Simulation summary

Q: What does GGA-PBEsol give for spinel Ni₂GeO₄ (-0.8% biaxial strain in the (001) plane)?
A: The volume is 9.8 Å³/atom.

In the lab, unstrained Lu (P63/mmc) shows a volume of 29.69 Å³/atom (diffraction).
Task: estimate the optB88-vdW result for hcp Lu (+1% biaxial strain in the (0001) plane).
Answer: volume 28.4 Å³/atom

Task: estimate the PET-OMat-S (machine-learned potential) result for the cesium thallium fluoride CsTlF₃ in Fm3̄m.
Answer: volume 23.1 Å³/atom

Task: estimate the rev-vdW-DF2 result for MoTaSe₂Te₂ in P3m1 (+1.2% biaxial strain in the (0001) plane).
Answer: volume 24.2 Å³/atom

Experimentally, BiPt (P63/mmc) at ambient pressure has a volume of 22.13 Å³/atom (diffraction).
Q: What does GGA-PBEsol give for NiAs-type BiPt in P6₃/mmc (at 1.5 GPa)?
A: The volume is 22.4 Å³/atom.

Task: estimate the GFN1-xTB (tight binding) result for the titanium molybdenum sulfide TiMoS₄ in P6̄m2 (remark: doubtful: it relaxed to a cell whose proportions differ from the given one's by over 8%).
Answer: volume 17.6 Å³/atom

Q: What does r2SCAN meta-GGA give for intermetallic Co₂NiAl₄ in Cm?
A: The volume is 12.2 Å³/atom.

In experiments on Ge (Fd-3m), the volume is 22.64 Å³/atom (298 K, diffraction).
Task: estimate the GGA-PBE result for lonsdaleite Ge.
Answer: volume 24.1 Å³/atom

As measured, NiFe (P4/mmm) has a volume of 11.49 Å³/atom (diffraction).
Task: estimate the AM05 result for L10 NiFe in P4/mmm.
Answer: volume 10.7 Å³/atom

Q: What does r2SCAN meta-GGA give for ordered Hf₀.₅Ti₀.₅O₂ in Pmmn?
A: The volume is 10.5 Å³/atom.

Q: What does GGA-PBEsol give for wurtzite-derived ZnSiN₂ (-3% uniaxial strain along [010])?
A: The volume is 10.1 Å³/atom.

Q: What does GGA-PBEsol give for the strontium copper oxide Sr₂Cu₃O₅ in Immm?
A: The volume is 12.2 Å³/atom.